TiMn2 Laves phase, ε_biax = -2% in the (0001) plane
functional: LDA
N(E) within ~0.4 eV of E_F: 1.209 states/eV per atom
E(ε) − E(0): 10.75 meV per atom
average in-plane stress (tensile positive): -7.765 GPa

Nb2TaMoP4 (P-6m2)
functional: PBE
N(E) within ~0.4 eV of E_F: 0.343 states/eV per atom

ordered Ta0.75Nb0.25N (Pmm2)
functional: r2SCAN
N(E) within ~0.4 eV of E_F: 0.148 states/eV per atom
total energy with respect to the Imm2-ordered phase: 0.171 meV per atom

HfZrRuN3 (P2_1/m), in the HfZrNbN3 lattice
functional: LDA
remark: doubtful
N(E) within ~0.4 eV of E_F: 0.376 states/eV per atom

Cr3Hf2ZrN6 (Amm2)
functional: r2SCAN
N(E) within ~0.4 eV of E_F: 0.277 states/eV per atom
DOS spin polarization near E_F: 14.44 %
largest local magnetic moment (spin contribution): 2.877 μ_B

Fe5Co3B4 (Cm), ε_biax = -1.6% in the (010) plane
functional: LDA
remark: doubtful
N(E) within ~0.4 eV of E_F: 1.008 states/eV per atom

ordered Sn0.5Si1.5GeC (P3m1), (0001) plane strained biaxially by +2%, remaining dimensions unchanged
functional: LDA
N(E) within ~0.4 eV of E_F: 0.122 states/eV per atom
E(ε) − E(0): 10.11 meV per atom
average in-plane stress (tensile positive): 4.872 GPa

Pb5Ge2Si5 (P3m1), pressure: 8 GPa
functional: PBEsol
N(E) within ~0.4 eV of E_F: 0.353 states/eV per atom

spinel V3O4, ε_biax = +1.2% in the (001) plane
functional: PBEsol
N(E) within ~0.4 eV of E_F: 0.851 states/eV per atom
DOS spin polarization near E_F: 60.12 %
largest local magnetic moment (spin contribution): 2.024 μ_B
E(ε) − E(0): 2.065 meV per atom
average in-plane stress (tensile positive): -0.003 GPa

MoSi3C4 (Cm), uniaxial strain ε = -3% along [001]
functional: WC
remark: doubtful: the average over energy may be far from the value at the Fermi level itself, and can even change the other way
N(E) within ~0.4 eV of E_F: 0.234 states/eV per atom

vanadium(III) oxyfluoride (Pnma)
functional: PBEsol
N(E) within ~0.4 eV of E_F: 0.301 states/eV per atom
DOS spin polarization near E_F: 99.67 %
largest local magnetic moment (spin contribution): 1.837 μ_B

TaNb2C3 (Cm)
functional: r2SCAN
N(E) within ~0.4 eV of E_F: 0.394 states/eV per atom
energy difference ΔE with respect to the C2/m arrangement having 44% dissimilar-atom pairs: -0.124 meV per atom

tin ditelluride (Fd-3m), ε_biax = -1.5% in the (001) plane
functional: PBE+D3(BJ)
N(E) within ~0.4 eV of E_F: 0.645 states/eV per atom
average in-plane stress (tensile positive): -0.617 GPa

HfTiVN3 (C2/m)
functional: PBE
N(E) within ~0.4 eV of E_F: 0.508 states/eV per atom
DOS spin polarization near E_F: 8.71 %
total energy with respect to the Imm2-ordered phase: 0.296 meV per atom

TaVSn2S6TeSe (P3m1)
functional: r2SCAN
N(E) within ~0.4 eV of E_F: 0.327 states/eV per atom
DOS spin polarization near E_F: 35.60 %
largest local magnetic moment (spin contribution): 1.408 μ_B

manganese telluride (Cmcm), uniaxial strain ε = +2.4% along [010]
functional: LDA
N(E) within ~0.4 eV of E_F: 0.865 states/eV per atom
largest local magnetic moment (spin contribution): 3.308 μ_B
measured: unstrained MnTe (NiAs type, P63/mmc): ordered moment = 5 μB (for Mn)

ordered WSe0.75Te1.25 (Pm), ε_biax = +1% in the (001) plane
functional: r2SCAN
N(E) within ~0.4 eV of E_F: 0.226 states/eV per atom

hexagonal copper(II) selenide
functional: PW91
N(E) within ~0.4 eV of E_F: 0.330 states/eV per atom

Ta3Nb3Ru2C4 (P-3m1), +2% uniaxial strain along [1-100]
functional: PBE
N(E) within ~0.4 eV of E_F: 0.544 states/eV per atom
E(ε) − E(0): 5.552 meV per atom
σ_uniaxial (tensile > 0): 6.834 GPa

L10 iron palladium (P4/mmm), collinear AFM, moments changing sign from one (001) plane to the next
functional: PBE
N(E) within ~0.4 eV of E_F: 1.002 states/eV per atom
largest local magnetic moment (spin contribution): 2.862 μ_B
measured: FePd (P4/mmm): ordered moment = 3.01 μB (for Fe, extrapolated from room temperature to 0 K, by neutron diffraction)

Ti3Ta2NbC6 (P3m1)
functional: PBEsol
N(E) within ~0.4 eV of E_F: 0.290 states/eV per atom

In3AlP2N2 (Cm)
functional: r2SCAN
N(E) within ~0.4 eV of E_F: 0.084 states/eV per atom
total energy with respect to the Amm2-ordered phase: 28.63 meV per atom

Au3Bi2PS6 (P-3m1)
functional: rev-vdW-DF2
N(E) within ~0.4 eV of E_F: 0.254 states/eV per atom

ordered Ta0.5Nb0.5C (P-6)
functional: LDA
N(E) within ~0.4 eV of E_F: 0.535 states/eV per atom

WMo6C7 (P-6m2), ε_biax = +1.6% in the (11-20) plane
functional: r2SCAN
N(E) within ~0.4 eV of E_F: 0.200 states/eV per atom
E(ε) − E(0): 13.25 meV per atom
average in-plane stress (tensile positive): 12.72 GPa

FeNiO2 (C2/m), uniaxial strain ε = -1% along [010]
functional: RPBE
remark: doubtful: the average over energy may be far from the value at the Fermi level itself, and can even change the other way
N(E) within ~0.4 eV of E_F: 0.737 states/eV per atom

RuCo2NiSi8 (Cmmm), ε_biax = +2% in the (001) plane
functional: LAK
N(E) within ~0.4 eV of E_F: 0.309 states/eV per atom

Fe2PtPd9 (P4/mmm), on the lattice of Fe2PtNi9
functional: RPBE
N(E) within ~0.4 eV of E_F: 0.879 states/eV per atom
DOS spin polarization near E_F: -19.25 %
largest local magnetic moment (spin contribution): 3.126 μ_B

ordered SnS0.5Se1.5 (P-6m2)
functional: optB88-vdW
N(E) within ~0.4 eV of E_F: 0.418 states/eV per atom

HfZrNb2O8 (P-4m2), +1.5% biaxial strain in the (001) plane
functional: LDA
remark: doubtful
N(E) within ~0.4 eV of E_F: 0.501 states/eV per atom

Ti5Nb2N7 (C2/m), C2/m ordering, 33% unlike pairs
functional: PBE
N(E) within ~0.4 eV of E_F: 0.428 states/eV per atom
energy difference ΔE with respect to the C2/m arrangement having 48% dissimilar-atom pairs: 1.125 meV per atom

Hf2ZrNbSe8 (P-4m2)
functional: r2SCAN
remark: doubtful
N(E) within ~0.4 eV of E_F: 0.331 states/eV per atom